DFT results

crystal, space group, system, theory, remark, result, experiment
MoTaSe4, P-6m2, -, rVV10, -, ΔHf -0.65 eV/atom, -
Cu2InSnSb2, "R3m, No. 160", -, rev-vdW-DF2, -, ΔHf 0.10 eV/atom, -
BaAg2AuZn, I4mm, -, vdW-DF-cx, -, DOS near EF (about ±0.2 eV) 0.389 states/eV per atom, -
ZrPdGe, "P6_3mc, No. 186", -, r²SCAN, doubtful, electrical resistivity at 300 K 63.7 μΩ cm, -
Ta2O5, "Pmmn, No. 59", (001)-plane biaxial strain: -3%, r²SCAN, doubtful, smallest first-neighbour distance of oxygen 1.802 Å; d_max from O to its first coordination shell 2.165 Å, -
CaAs2O6, "P-31m, No. 162", -, DFT-LDA, -, ΔHf -2.13 eV/atom, -
cubic Mg2Si, -, [001] axis strained uniaxially by +1.2%, GGA-PBEsol, -, volume 21.3 A^3/atom, unstrained Mg2Si (Fm-3m): volume = 21.34 Å³/atom (diffraction)
Cu6GaGe, "P-6m2, No. 187", same cell size and shape as Cu6SnGe, LDA (VWN), -, DOS near EF (about ±0.2 eV) 0.330 states/eV per atom, -
Rb3LaBr6, R-3, -, SevenNet-0 (machine-learned potential), -, ΔHf -2.00 eV/atom, -
PbZn5S4Te2, Cm, -, HSE, -, density 5.105 g/cm3; average nearest-neighbor distance ⟨dNN⟩ 2.453 Å; lattice parameter a 15.44 Å; b lattice parameter 4.094 Å; lattice parameter c 9.999 Å; angle β between the conventional lattice vectors a and c 109.1 degrees, -
Sc2Se3, Immm, -, r²SCAN, -, d_max from Sc to its first coordination shell 2.708 Å, -
TaSe2, "R-3m, No. 166", (0001)-plane biaxial strain: +3%, optPBE-vdW, -, calculated energy gap 0.00 eV, "unstrained TaSe2 (phase not stated): band gap = 0 eV (a metal, no gap)"